Computed values

With SevenNet-0+D3(BJ) (machine-learned potential), we obtain for CsCdCO3F (P-6m2) a bulk modulus B of 58 GPa.

Calculations on LaYTa2O8 (I-4) with HSE06 yield a formation energy of -3.39 eV per atom.

With HSE06+D3(BJ), we obtain for Ce2GeCl2 (P-3m1) (under 8 GPa pressure) a total magnetic moment per atom of 0.40 μ_B/atom.

Calculations on palmierite-type Ba3V2O8 (under biaxial strain of +2% in the (0001) plane) with HSE06 yield a unit-cell edge length a of 5.925 angstrom, a unit-cell parameter c of 20.97 angstrom, a density of 5.016 g cm⁻³, a mean nearest-neighbour (NN) spacing of 1.918 angstrom, a minimum first-shell coordination distance d_min of V of 1.683 angstrom and a first-shell V bond distance (max.) of 1.715 angstrom. As measured, unstrained Ba3V2O8 (Sr3(PO4)2 type, R-3m) has a density of 5.2 g/cm³ (single crystal, X-ray density, X-ray diffraction). As measured, unstrained Ba3V2O8 (R-3m) has a = 5.773, c = 21.339 Å (diffraction).

Calculations on Rh7Co (Fm-3m) with PET-OMat-S (machine-learned potential) (remark: not the ground state) yield a lowest optical phonon frequency at Γ (imaginary shown as negative) of 106.2 cm^-1.

With r2SCAN, we obtain for MoCu2 (I4/mmm) a C13 of 173.8 GPa, a C33 of 227.3 GPa, a C44 of 122.6 GPa, a Voigt-Reuss-Hill Poisson ratio ν_VRH of 0.346, a longitudinal sound speed in the polycrystalline material of 5.497 km/s and a v_t (polycrystal) of 2.668 km/s.

With GLLB-SC, we obtain for Li2TeCl6 (P-31m) a theoretical minimum vertical band gap of 4.316 eV.

Calculations on PdAu5Zn4 (Cmmm) with PET-OMat-S (machine-learned potential) yield a formation energy of -0.27 eV per atom.

Calculations on C4H5N3O2 (P1) (under 4.5 GPa pressure) with r2SCAN+D3(BJ) yield a lowest optical phonon frequency at Γ (imaginary shown as negative) of 115.6 cm^-1.

With r2SCAN, we obtain for Na5NpO6 (C2/m) (under biaxial strain of +0.75% in the (100) plane) a strain energy E_s of 0.572 meV atom⁻¹ and a mean in-plane stress σ_∥ (positive = tensile) of 0.944 GPa.

Calculations on MoSi3C4 (Fmm2) (Amm2 order) with vdW-DF (remark: doubtful: it includes the strain energy of another functional's geometry) yield a total-energy difference E − E(ordered Pmm2) of 73.27 meV atom⁻¹.

Calculations on C7H6Bi2 (P21) with LDA (remark: doubtful) yield an effective mass of electrons of 2.26 m_e.

Calculations on MnP-type IrSi (Pnma) with LDA yield a volume per atom of 13.8 Å3/atom. Experimentally, IrSi (Pnma) has a volume of 13.99 Å³/atom (diffraction).

Calculations on CoNb2O6 (C2/m) with r2SCAN yield a maximum site-projected spin moment of 2.604 μ_B.

Calculations on TaRu3 (Pmm2) with PBEsol yield a formation energy of -0.10 eV per atom.

Calculations on InPS3Se (P1) with DD-RSH-CAM yield a theoretical minimum vertical band gap of 3.842 eV.

Calculations on VPt2S6 (R-3) (AFM stacking of FM (10-10) layers) with HSE06 (remark: doubtful: it includes the strain energy of another functional's geometry) yield a relative energy vs. FM start of -237.5 meV per V atom.

With r2SCAN, we obtain for Ca2SiTe4 (P21/m) a volume per atom of 32.5 Å3/atom.

With PBEsol, we obtain for Ge6Se5Te (C2/m) (remark: doubtful: the gap is so narrow that the bands may be crossed or inverted) a theoretical minimum vertical band gap of 0.059 eV.

Calculations on CsAlS2 (C2/c) with SCAN yield an effective mass of electrons of 0.33 m_e.

With HSE06+D3, we obtain for C14H12F4At2N2 (P21/c) (remark: doubtful: two programs disagree under rVV10) an effective mass of electrons of 2.34 m_e.

Calculations on SrLiSeF (P4/nmm) with r2SCAN yield a theoretical band-gap energy of 3.74 eV.

Calculations on YPt2Sn (P63/mmc) with rMS-RPBEl yield a volume per atom of 20.1 Å3/atom.

With r2SCAN+rVV10, we obtain for Ru3Ir2Cu2 (R-3m) a DOS near E_F (about ±0.2 eV) of 0.827 states/eV per atom.